DFT results

At the evGW0@r²SCAN level, MgZn2O3 (space group P3m1, #156) shows a calculated smallest direct gap of 3.466 eV. Experimentally, MgZn2O3 (alloy, P63mc) has a band gap of 3.99 eV (film, optical transmission). At the LAK level, VPtAl (space group P63/mmc, #194) shows a density of states within about 0.2 eV of the Fermi level of 0.764 states/eV per atom, a spin polarisation near the Fermi level of 50.49 % and a largest spin moment on one atom of 2.027 μB. At the DFT-PBEsol level, Rh5Cu2 (space group Immm) (+2.4% uniaxial strain along [001]) (remark: doubtful: the average over energy may be far from the value at the Fermi level itself, and can even change the other way) shows a density of states within about 0.2 eV of the Fermi level of 1.295 states/eV per atom. According to DFT (r2SCAN), Mn6PtAl (space group Pm-3, #200) has a calculated band gap of 0.00 eV. At the DFT (r2SCAN) level, Sn6Si3C (space group I-4m2) (at 2 GPa) shows a lattice constant a of 4.086 Å, a lattice constant c of 30.39 Å, a density of 5.293 g/cm³, a mean distance to the nearest neighbour of 2.472 Å, a shortest distance from Si to its first shell of neighbours of 2.403 Å and a longest distance from Si to its first shell of neighbours of 2.558 Å. At the hybrid DFT (HSE06) level, Cs2SrZn2S4 (space group C2/m, #12) shows a calculated smallest direct gap of 3.553 eV. According to DFT-PBEsol, ordered SrTe0.75S0.25 (space group Pm-3m, #221) (+2% uniaxial strain along [001], other dimensions held) has a mean distance to the nearest neighbour of 3.241 Å, a shortest distance from Te to its first shell of neighbours of 3.241 Å and a longest distance from Te to its first shell of neighbours of 3.305 Å. At the PBEsol+DMFT level, GeCrF6 (space group R-3, #148) shows a largest lasting moment of a d shell in the paramagnet of 3.877 μB and a largest instantaneous moment of a d shell of 3.909 μB. According to DFT-PBEsol, Mg2Ti4CN (space group P-3m1, #164) (-3% uniaxial strain along [0001]) has a volume of 14.4 Å³ per atom. At the DFT (r2SCAN) level, CuCoSnSe4 (space group Imma, #74) (on the lattice of CuCoSnS4) shows a shear modulus (Hill average) of 41.30 GPa, a Young's modulus (Hill average) of 114.0 GPa, a Poisson's ratio (Hill average) of 0.380, a longitudinal speed of sound in a polycrystal of 5.372 km/s and a transverse speed of sound in a polycrystal of 2.360 km/s. According to DFT (r2SCAN), Mn5Pd (space group P-3m1, #164) (on the lattice of Co5Pd) (remark: doubtful) has a net magnetic moment of 1.61 μB per atom. At the DFT-PBEsol level, MgZn6S6Se (space group R3m, #160) (at 1 GPa) shows a volume of 19.9 Å³ per atom. At the hybrid DFT (HSE06) level, Cs2PdBi2 (space group Cmcm, #63) shows a calculated smallest direct gap of 1.298 eV. According to hybrid DFT (HSE06), Sr3TiFe2O9 (space group P4/mmm, #123) (+1.6% uniaxial strain along [110]) has a largest spin moment on one atom of 3.700 μB. According to DFT (r2SCAN), SrCaMg4Al4N8 (space group P1) has a volume of 12.1 Å³ per atom. At the PET-OMAD-S (machine-learned potential) level, Ca3Zn3Hg (space group Imm2) shows a volume of 24.1 Å³ per atom.